DFT results

Formula	Symmetry	Theory	Result	experiment
scheelite-type CaWO4	-	r2SCAN+rVV10	ΔE_f -2.9 eV atom⁻¹	formation enthalpy = -1645.2 kJ/mol (single crystal, 298 K)
mullite-type BiMn2O5	-	r2SCANh, Reuss's bound, as under hydrostatic pressure	incompressibility 141 GPa	bulk modulus = 138 GPa (synchrotron powder XRD in diamond anvil cell)
rocksalt LiCl	-	HSE06+D3	incompressibility 40 GPa	bulk modulus = 29.7 GPa (ultrasonic)
perovskite KZnF3	Pm-3m	HSEsol	ε_∞ 2.22	electronic permittivity = 2.17 (single crystal, infrared reflectivity at room temperature)